Task: estimate the HSE06 result for hexagonal Ba₂Ag₂PAs (space group #187).
Answer: calculated smallest valence-to-conduction band gap at the same k-point 0.999 eV

Task: estimate the PBE result for ScTaO4 (space group Cmc21).
Answer: calculated smallest valence-to-conduction band gap at the same k-point 3.514 eV

Q: What does PBEsol0 give for BaPbTi2O6 (space group Pmm2)?
A: The calculated smallest valence-to-conduction band gap at the same k-point is 4.114 eV.

Task: estimate the HSE03 result for In3Ga2As5 (space group I-4m2).
Answer: calculated smallest valence-to-conduction band gap at the same k-point 0.202 eV

Q: What does r²SCAN give for beta-lithium sulphate (-1% [010] uniaxial strain)?
A: The calculated smallest valence-to-conduction band gap at the same k-point is 6.779 eV.

Task: estimate the PBEsol0 result for trigonal TiO₂ (titania) (space group #154) (+0.75% equibiaxial strain in (0001)).
Answer: calculated smallest valence-to-conduction band gap at the same k-point 5.853 eV
Experiment gives unstrained TiO2 (anatase, I41/amd) a smallest direct gap of 3.5 eV.

Task: estimate the HSE06@PBE result for BaSrHf2O6 (space group Pmm2) (at 3 GPa).
Answer: calculated smallest valence-to-conduction band gap at the same k-point 5.727 eV

Q: What does PBEsol give for monoclinic HfZrO₄ (HZO) (space group #7)?
A: The calculated smallest valence-to-conduction band gap at the same k-point is 4.173 eV.

Task: estimate the PBEsol0 result for rhombohedral GeS (germanium monosulfide) (space group #160) (remark: doubtful: the step to a band edge, which was taken from another method's bands, may not hold here).
Answer: calculated smallest valence-to-conduction band gap at the same k-point 0.786 eV
Experimentally, GeS (Pnma) has a smallest direct gap of 1.6 eV (single crystal, room-temperature absorption).

Q: What does LAK give for tetragonal Sn₂GeSi (space group #115)?
A: The calculated smallest valence-to-conduction band gap at the same k-point is 0.269 eV.

Q: What does PBE give for KAgAlF5 (space group Pmmm) (+3.38% shear strain between [001] and [100])?
A: The calculated smallest valence-to-conduction band gap at the same k-point is 3.292 eV.

Q: What does GW (G0W0 from PBE) give for monoclinic GaAl₂BN₄ (space group #6) (at a pressure of 12 GPa)?
A: The calculated smallest valence-to-conduction band gap at the same k-point is 5.108 eV.